As measured, Y2O3 (Ia-3) has a static permittivity of 15 (gate dielectric).
Task: estimate the DFT (PBEsol) result for hexagonal yttrium(III) oxide in P3̄m1 (+4.5% shear strain between [11-20] and [0001]).
Answer: static k value 19.3

Q: What does SevenNet-l3i5 (machine-learned potential) give for BaCaAs in I4/mmm (remark: without LO-TO splitting)?
A: The maximum zone-center phonon frequency (no LO-TO splitting) is 216 cm⁻¹.

Q: What does PET-OMat-S (machine-learned potential) give for RuGe in F-43m?
A: The energy relative to the P213 phase is 797.6 meV atom⁻¹.

Task: estimate the DFT (PBE) result for a two-dimensional crystal of Mo₂S₃Te.
Answer: average nearest-neighbor distance ⟨d_NN⟩ 2.462 Å, vertical distance between the top and bottom atoms 3.496 Å, lattice constant a 3.272 Å, lattice parameter b 5.630 Å and average Mo-site bond length (6 nearest neighbors) 2.494 Å

Task: estimate the SevenNet-l3i5 (machine-learned potential) result for PdCoNi₆ in R3̄m (remark: without LO-TO splitting).
Answer: maximum zone-center phonon frequency (no LO-TO splitting) 249 cm⁻¹

Q: What does DFT-LDA give for InN (indium(III) nitride) in F4̄3m?
A: The Hill-averaged shear modulus G_H is 54.91 GPa, the isotropic Young's modulus in the Voigt–Reuss–Hill (VRH) scheme is 146.5 GPa, the stiffness matrix element C11 is 185.6 GPa, the stiffness matrix element C12 is 127.8 GPa and the stiffness matrix element C44 is 84.27 GPa.

Q: What does PET-OMat-S (machine-learned potential) give for GaAlNSb in R3m?
A: The enthalpy of formation is -0.07 eV per atom.

Q: What does DFT (PBEsol) give for InGaAl₂N₄ in Pm (+1.5% biaxial strain in the (010) plane)?
A: The lattice constant a is 5.332 Å, the lattice parameter b is 3.188 Å, the c-axis length is 5.700 Å, the density is 5.048 g/cm^3, the average nearest-neighbor distance ⟨d_NN⟩ is 1.940 Å and the minimum distance from N to its nearest neighbors is 1.880 Å.

Q: What does DFT (r2SCAN) give for Sn₇Si₃ in R3m (remark: doubtful: it includes the strain energy of another functional's geometry)?
A: The enthalpy of formation is 0.12 eV per atom.

Q: What does SCAN give for SnGeSi₆ in R3m?
A: The calculated smallest direct gap is 0.449 eV.

Measurements on unstrained SnSb (Fm-3m) find a volume of 28.79 Å³/atom (diffraction).
Task: estimate the DFT-LDA result for rock-salt tin antimonide (+2% uniaxial strain along [111]).
Answer: volume per atom 27.7 Å^3/atom

Task: estimate the GFN1-xTB (tight binding) result for Ti₄AlN₃ in P6₃/mmc (+3% uniaxial strain along [0001], other dimensions held).
Answer: E_strained − E_unstrained 7.287 meV atom⁻¹ and uniaxial stress (tension positive) 7.135 GPa

Task: estimate the MACE-MPA-0 (machine-learned potential) result for Ni₂AgCuPd₂ in Amm2 (remark: without LO-TO splitting).
Answer: maximum zone-center phonon frequency (no LO-TO splitting) 242 cm⁻¹

Task: estimate the DFT (PBEsol) result for Ca₃Pb in Pm3̄m (+2% biaxial strain in the (110) plane) (remark: doubtful: the average over energy may be far from the value at the Fermi level itself, and can even change the other way).
Answer: density of states within about 0.2 eV of the Fermi energy 0.738 states/eV per atom and average v_F 1.688 10⁵ m/s

Q: What does PBE+U give for Li₅MnCo₄O₁₀ in C2/m?
A: The enthalpy of formation is -1.83 eV per atom.

Q: What does DFT (PBE) give for Fe₃Co₂Cu₇ in P4̄m2 (at 4 GPa)?
A: The net spin moment is 0.95 μB/atom.

Q: What does DFT (PBEsol) give for SrAl₂HfO₆ in Imm2 (-4.5% uniaxial strain along [100], other dimensions held)?
A: The calculated smallest direct gap is 4.016 eV.

Task: estimate the DFT (PBEsol) result for GaTaCGe in P3m1 (at 1.5 GPa).
Answer: calculated bandgap 0.00 eV

Task: estimate the TPSS result for ScGaO₃ in R3̄ (on the lattice of InGaO3).
Answer: calculated bandgap 3.94 eV

Task: estimate the PET-OMat-S (machine-learned potential) result for InGaAl₈As₁₀ in Cm.
Answer: softest optical mode frequency at q = 0 (negative if unstable) 47.23 cm⁻¹

Q: What does DFT-LDA give for SnGe₃Se₃Te in Pm?
A: The calculated smallest direct gap is 0.515 eV.

Task: estimate the DFT (r2SCAN) result for Ge₇Si in P3m1 (-0.75% uniaxial strain along [11-20]).
Answer: calculated smallest direct gap 0.382 eV

Q: What does DFT (r2SCAN) give for NaBiTi₂O₆ (NBT) in C2/m (-2% biaxial strain in the (100) plane)?
A: The E_strained − E_unstrained is 6.259 meV atom⁻¹ and the direction-averaged in-plane stress σ_ip (positive for tension) is -3.136 GPa.

Q: What does DFT (r2SCAN) give for Au₂Ge₂Se₅ in P3̄m1 (remark: doubtful: it includes the strain energy of another functional's geometry)?
A: The enthalpy of formation is -0.01 eV per atom.